Calculated properties

Al2Mn3Ta3 (R3m), lattice fixed to that of V3Mn3Al2 / PBE / magnetization M: 0.04 μB/atom
NbW3S7Se (P3m1), +1.6% uniaxial strain along [11-20] / optB88-vdW / electronic density of states near the Fermi level (within about 0.4 eV): 0.204 states/eV per atom
Cu (I4/mmm) / MEAM (force field) / volume: 11.7 Å³ per atom [experimental value: Cu (Fm-3m): volume = 11.79 Å³/atom (293 K, diffraction)]
Sn4PbS5 (I4/mmm) / vdW-DF (remark: without LO-TO splitting) / top zone-centre optical mode: 216 cm^-1
alpha-FeBiO3, (0001) plane strained biaxially by -2.25% / PBEsol / largest local spin magnetic moment μ_spin: 3.639 Bohr magnetons [experimental value: unstrained FeBiO3 (perovskite, R3c): ordered moment = 3.7 μB (for Fe, neutron diffraction)]
vacancy-ordered double perovskite SnCs2Cl6, -3% (110) biaxial strain, out-of-plane dimension fixed / PBE / calculated E_g^dir: 2.559 eV [experimental value: unstrained SnCs2Cl6 (vacancy-ordered double perovskite, Fm-3m): band gap = 3.9 eV]
WHg2O4 (C2/c) / rev-vdW-DF2 / volume: 16.5 Å³ per atom
InYO3 (R32) / r2SCAN (remark: doubtful) / orientationally averaged effective hole mass (harmonic average): 1.732 m₀